Calculated properties

La2CoTiO6 (space group P4/mmm); RPBE (remark: doubtful); largest single-site spin moment (m_max): 0.637 Bohr magnetons; vs observed: La2CoTiO6 (P21/c): ordered moment = 2.88 μB (for Co, 1.5 K, neutron powder diffraction)
WNi2Ba3O9 (space group P63/mmc); PBE+U; largest single-site spin moment (m_max): 1.590 Bohr magnetons
FeBi2ScO6 (space group R3); HSE; largest single-site spin moment (m_max): 4.202 Bohr magnetons
rhodochrosite (MnCO3) (space group R-3c); PBE+U; largest single-site spin moment (m_max): 4.695 Bohr magnetons; vs observed: ordered moment = 5 μB (calcite, for Mn)
Co3GeSnS2 (space group R-3m), spins ferromagnetic; HSE; largest single-site spin moment (m_max): 0.528 Bohr magnetons
Co2K3Cl7 (space group I4/mmm); DFT-LDA; largest single-site spin moment (m_max): 2.255 Bohr magnetons
Co2LuKF8 (space group I422); PBE+U; largest single-site spin moment (m_max): 2.790 Bohr magnetons
Li2FeV3O10 (space group Pm); PBE+U; largest single-site spin moment (m_max): 4.160 Bohr magnetons